Calculated properties

When trigonal PbCd2SSe2 (P3m1) is calculated with hybrid DFT (HSE06), the computed band gap is 0.79 eV.
When monoclinic InGaAl2P2SbAs (Cm) (biaxial ε_∥ = -1%, (010) plane) is calculated with PBE0, the computed band gap is 1.36 eV.
When hexagonal BaGe3O4 (P-62c) (biaxial ε_∥ = +0.8%, (10-10) plane) is calculated with B3LYP, the computed band gap is 3.69 eV.
We ran hybrid DFT (HSE06) on monoclinic FeGe2 (C2/m) and found that its computed band gap is 0.00 eV. Measurements on FeGe2 (I4/mcm) find a band gap of 0 eV (metallic, no gap).
We ran HSE06@PBE on trigonal K3Cl2Br (P-3m1) and found that its computed band gap is 5.81 eV.
When rhombohedral Cd2AsCl (R3m) is calculated with DFT (r2SCAN), the computed band gap is 0.00 eV.
We ran HSE12 on orthorhombic PbCd4Se5 (Imm2) (-4.5% strain along [001], no Poisson relaxation) and found that its computed band gap is 2.24 eV.
When monoclinic BeHg2Te2Se (Cm) is calculated with HSE12, the computed band gap is 0.83 eV.
We ran DFT (r2SCAN) on trigonal Pt2Ni3Pb4 (P3m1) (biaxial ε_∥ = -0.75%, (0001) plane) and found that its computed band gap is 0.00 eV.
We ran DFT (r2SCAN) on orthorhombic-I HfO2 (Pbca) (+2% uniaxial strain along [100], other dimensions held) and found that its computed band gap is 4.74 eV. Experimentally, unstrained HfO2 (amorphous) has a band gap of 5.7 eV (electron energy loss spectroscopy).
When SiCoGe (Pnma) (+1% uniaxial strain along [010]) is calculated with PBEsol+DMFT, the computed band gap is 0.00 eV.
We ran DFT-LDA on Tl2LiCrH6 (P-3m1) and found that its computed band gap is 0.00 eV.